DFT results

[CAM-B3LYP] C2HgN2O2 [Cmce, #64], at p = 1.5 GPa: theoretical band-gap energy = 8.0 eV [measured: C2HgN2O2 (Cmce) at ambient pressure: optical gap = 4.4 eV (optical measurement)]